Computed values

formula	symmetry	case	functional	remark	result	experiment
Zn3InAlO6	R3m	-	r2SCAN	-	maximum directional lattice thermal conductivity at 300 K from the Boltzmann transport equation with r2SCAN 30.55 W m-1 K-1; lattice heat conductivity over linear thermal expansivity (λ_lat/α) at 300 K with the r2SCAN functional 4.91 MW/m	-
ZnAlON(1 2 0)	Pmc21	-	r2SCAN	-	γ_surf 1.9 J/m²	-
Ag2HgGeS4	I-42m	-	r2SCAN	-	bulk modulus B0 61 GPa	-
Mg4V6N12Te(2 1 1)	I-43m	-	r2SCAN	may be polar	γ_surf 1.4 J/m²	-
cubic antiperovskite Ca3GeO	-	-	r2SCAN+rVV10	-	theoretical electronic band gap 0.2 eV	Ca3GeO (Imma): optical gap = 0.8 eV (from a Tauc plot for a direct gap, at room temperature, by diffuse reflectance, on a pressed powder)
rhodonite (MnSiO3)	-	-	r2SCAN+U	-	density ρ 3.74 g/cc; energy relative to the most stable decomposition products -4 meV/atom	density = 3.72 g/cm³ (298 K)
Ir5Sn6Bi	I4mm	-	r2SCAN	-	magnetic moment per atom 0.0 μB/atom	-
Lu2CrO6	P42/nnm	-	HSE06	-	theoretical direct band gap 3.70 eV	-
Ag2ZnGeS4	P-42m	temperature: 300	Boltzmann equation in r2SCAN	-	average lattice thermal conductivity at 300 K from the Boltzmann transport equation with r2SCAN 1.10 W m-1 K-1; smallest eigenvalue of the κL tensor at 300 K (r2SCAN-BTE) 0.70 W m-1 K-1; anisotropy factor κ_lat(max)/κ_lat(min) at T = 300 K from the BTE with the r2SCAN meta-GGA 1.85; r2SCAN BTE mode-averaged phonon linewidth normalized by frequency at 300 K 4.86 %; off-diagonal fraction κOD/κL at 300 K (BTE, r2SCAN) 13.79 %	-
CsK2Na3Mo6O12	P-3m1	temperature: 300	r2SCAN+U	-	relative weight of four-phonon processes in the scattering of heat-conducting phonons at 300 K (r2SCAN+U Boltzmann transport) 11.2 %; thermal-conductivity-weighted median phonon mean free path Λ50 at 300 K (Boltzmann transport, r2SCAN with Hubbard U) 20.6 nm	-
CeTa3Se6	P6322	-	r2SCAN	the magnetic order is undecided	magnetic moment per atom 0.0 μB/atom	-
double perovskite Ca3WO6	-	wavelength: 193, thickness: 2000, diameter: 50, bias: 3, gap: HSE06, bands: semilocal	AMSET (on r2SCAN's bands)	-	electron mobility in the photodiode 11.7 cm² V⁻¹ s⁻¹; hole drift mobility in the photodiode 1.4 cm² V⁻¹ s⁻¹	-